Computed values

Q: What does DFT (r2SCAN) give for HfNi2B4 in Immm, orthorhombic?
A: The computed E_gap is 0.00 eV.

Q: What does DFT (r2SCAN) give for YMg2Au in F-43m, cubic?
A: The E_f is -0.47 eV per atom.

Q: What does r2SCAN+rVV10 give for C12H26N2O10 in P-1, triclinic?
A: The volume per atom is 7.8 Å3/atom.
In the lab, C12H26N2O10 (P-1) shows a volume of 8.23 Å³/atom (120 K, diffraction).

Q: What does DFT (r2SCAN) give for Cu2Ga3Al in P-4m2?
A: The optical absorption per unit volume of a small spherical particle in water between 400 and 700 nm is 10 μm²/μm³ and the optical absorption per unit volume of a small spherical particle in water between 700 and 1350 nm is 3.5 μm²/μm³.

Task: estimate the DFT (r2SCAN) result for SrCuVO4(OH) in P2_12_12_1, orthorhombic.
Answer: volume per atom 11.9 Å3/atom

Q: What does DFT (r2SCAN) give for Ba8Bi4O17 in I4mm, tetragonal?
A: The E_f is -2.15 eV per atom.

Task: estimate the r2SCAN+rVV10 result for Cs4AtCl3 in Cmmm, orthorhombic.
Answer: E_f -2.09 eV per atom

Q: What does DFT (r2SCAN) give for TaFe2 in Fd-3m, cubic?
A: The saturation magnetization is 1.20 T and the spin polarization at the Fermi level is 41 %.